Ti5GeSb2 (I4/mcm, #140) was studied in DFT (r2SCAN), where its elongation ratio of the Wulff shape equals 1, its Wulff shape flatness equals 1.05, its surface area fraction of the dominant form on the equilibrium crystal shape equals 44 %, its Wulff-shape surface energy Σγ_hkl A_hkl/ΣA_hkl equals 1.57 J/m², its ΔE_f (5 nm particle) equals -0.444 eV atom⁻¹ and its particle sphericity from the Wulff construction equals 0.96. Within r2SCAN+rVV10, wallisite (TlPbCuAs2S5) is found to have an elastic shear modulus of 14 GPa and a tensile modulus of 36 GPa. Nb5C2 (C2/c) was studied in DFT (r2SCAN), where its elastic shear modulus equals 76 GPa and its tensile modulus equals 206 GPa. A (100) slab of Gd3GaN (Pm-3m, #221) was studied in DFT (r2SCAN) (remark: on the Gd2N side of (100), next to Gd), where its dissociation barrier of adsorbed H2 (r2SCAN) equals 0.21 eV, its dissociative adsorption barrier of gas-phase H2 (r2SCAN) equals 0.07 eV, its adsorption energy ΔE_ads of H2 dissociated into neighboring fragments, calculated with r2SCAN equals -2.12 eV and its r2SCAN saddle-point energy for H2 dissociation equals 0.07 eV. ZnAlSbTe (R3m, #160) was studied in HSE06+D3, where its calculated E_g (direct) equals 2.00 eV, its calculated band gap including spin-orbit coupling equals 1.73 eV, its ρ_calc equals 5.09 g/cm3 and its ΔE vs. competing phases equals 14 meV/atom. Within HSEsol, Ga7Al8SiSb16 (P1, #1) is found to have a net magnetization of 0.0 μB/atom. Within DFT (r2SCAN), Ta3GeC (Cmcm) is found to have a calculated band gap of 0.0 eV. MgGa2O4 (magnesium gallate) (P2_1/c, #14) was studied in DFT (r2SCAN), where its elastic shear modulus equals 33 GPa and its tensile modulus equals 90 GPa. Within PET-MAD, HfTiN2 (R-3m, #166) (temperature: 1600) is found to have a maximum minus minimum axial CTE (300–1600 K, uMLIP MD) of 1.4 10⁻⁶/K. Within DFT (r2SCAN), Ir2Zn2B (Cmcm, #63) is found to have a mean atomic volume of 13 Å^3/atom. When it is measured, the volume is 12.73 Å³/atom (diffraction). Within DFT (r2SCAN), Mg8CrPd40Sb7 (I4/mmm) (no spin) is found to have a ρ_calc of 9.51 g/cm3, a cohesive energy per atom of 3.99 eV atom⁻¹ and a density of states at the Fermi level of 0.337 per eV per atom. Within r2SCAN+rVV10, a (10-17) slab of CsPrSe2 (R-3m, #166) is found to have a surface energy per unit area of 0.5 J/m².